DFT results

Task: estimate the LDA result for MgBeSi2P4 in No. 82 (compare: mixture).
Answer: volume in LDA 18.17 Å³ per atom and formation energy in LDA -0.361 eV per atom

Task: estimate the r2SCAN result for Sr3CaTi4O12 in Pm.
Answer: density 4.83 g/cm³, energy above competing phases 10 meV/atom and cohesive energy 6.45 eV/atom

Q: What does r2SCAN+rVV10 give for the (110) surface of RbLiPbO3 in Cmcm?
A: The ionization potential is 5.2 eV.

Task: estimate the r2SCAN result for CsPt2S3 in R-3m.
Answer: bulk modulus 35 GPa

Task: estimate the r2SCAN result for pyrite-type magnesium fluoride.
Answer: net moment 0.0 μB per atom

Task: estimate the r2SCAN+rVV10 result for BaBi2O6(0001) surface in No. 162.
Answer: ionization potential 5.2 eV

Q: What does evGW0 from r2SCAN give for alpha-alumina?
A: The least direct gap by evGW0 is 9.97 eV.
As measured, Al2O3 (R-3c) has a band gap of 8.8 eV.

Q: What does r2SCAN give for tetragonal TiRh(101) surface?
A: The work function is 4.3 eV.

Q: What does r2SCAN+U give for CsNa2FeO3 in No. 63?
A: The shear modulus is 32 GPa and the Young's modulus is 80 GPa.

Q: What does HSE06 give for Na2CoGaO4 in No. 166?
A: The computed band gap is 4.3 eV.

Q: What does r2SCAN give for Zn2SnS4(101) surface in No. 121?
A: The surface energy is 0.4 J/m².

Q: What does r2SCAN+rVV10 give for Cs3PrSb2O6 in No. 164 (remark: 4f moments left out)?
A: The net moment is 0.0 μB per atom.